First-principles data

| crystal | symmetry | case | functional | result | experiment |
|---|---|---|---|---|---|
| Ge2Si | P3m1 | - | DFT-r2SCAN | atomic volume 21.9 Å³/atom | - |
| rhombohedral Al4Ta3C6 | R-3m, no. 166 | - | DFT-PBE | average DOS within approximately ±0.4 eV of the Fermi level 0.206 states/eV per atom | - |
| rhombohedral NiPtF6 | R-3, no. 148 | - | r2SCAN+rVV10 | largest atomic spin magnetic moment 1.706 μB | - |
| fluorite magnesium difluoride | Fm-3m, no. 225 | ε_[110] = -3%, uniaxial | DFT-PBEsol | atomic volume 10.0 Å³/atom | unstrained MgF2 (P42/mnm): volume = 10.88 Å³/atom (diffraction) |